Calculated properties

Crystal; Space group; Case; Functional; Result; lab value
Ru2LaAs2; #139; -; LDA; density of states N(E) averaged over approximately E_F ± 0.2 eV 0.546 states/eV per atom; -
Hf2ZrGeO8; Cm; -; mBJ; calculated electronic band gap 4.1 eV; -
LiHP2O6; #155; -; HSE06@PBE; calculated min. direct gap 5.218 eV; -
rock-salt TiC; Fm-3m; -; optB86b-vdW; volume per atom 10 Å^3/atom; volume = 10.13 Å³/atom (diffraction)
CdNa6Br8; #225; -; PBE+D3; volume per atom 28 Å^3/atom; -
As2Sb2STe5; -; sheet; HSE06@PBE; calculated electronic band gap 0.6 eV; -
FeMo; #123; -; GGA-PBE; "unit-cell parameter a 2.755 Å; c 10.77 Å; density 9.248 g/cc; mean nearest-neighbor separation 2.541 Å"; FeMo (P42/mnm): density = 9 g/cm³
Heusler LiPd2Ge; Fm-3m; -; GGA-PBE; "density of states N(E) averaged over approximately E_F ± 0.2 eV 0.462 states/eV per atom; mean Fermi speed 6.973 10⁵ m/s; Drude plasma energy ħω_p averaged over directions 6.784 eV; direction-averaged ρλ 8.115 10⁻¹⁶ Ω m²"; -
HfZrGe2O8; C2/m; -; r²SCAN; orientationally averaged effective hole mass (harmonic average) 1.720 m₀; -
AlGa3O6; #8; +4.5% shear, axes [100] and [010]; GGA-PBE; "strain energy per atom 6.474 meV/atom; stress in shear 4.354 GPa"; -
Ga4P3As; #25; -; LDA; orientationally averaged effective hole mass (harmonic average) 0.180 m₀; -
AlCoBi2O6; #146; -; GGA-PBEsol; orientationally averaged effective hole mass (harmonic average) 1.858 m₀; -